formula; space group; case; measured; functional; volume [Å³/atom]
C14H18Br2N2Pd; P-1, triclinic; -; volume = 10.39 Å³/atom (100 K, diffraction); rVV10; 10
Mg4Sn2STe5; P3m1, trigonal; -; -; hybrid DFT (HSE06); 27
ScRuZn5; P4/mmm, tetragonal; -2.4% biaxial strain parallel to (001); -; DFT (PBEsol); 16
Pb4Sn4SeTe7; R3m, rhombohedral; under 3 GPa pressure; -; DFT (PBEsol); 30
C14H4Te12; P-1, triclinic; under 1.5 GPa pressure; -; r2SCAN+rVV10; 19
MgCd6S7; R3m; +0.75% biaxial strain in the (0001) plane; -; DFT (r2SCAN); 25
Ta4SnC2As; P-6m2, hexagonal; -; -; MS-B86bl; 15
Co4CuSe8; F-43m; +0.5% biaxial strain in the (111) plane; -; DFT (PBEsol); 18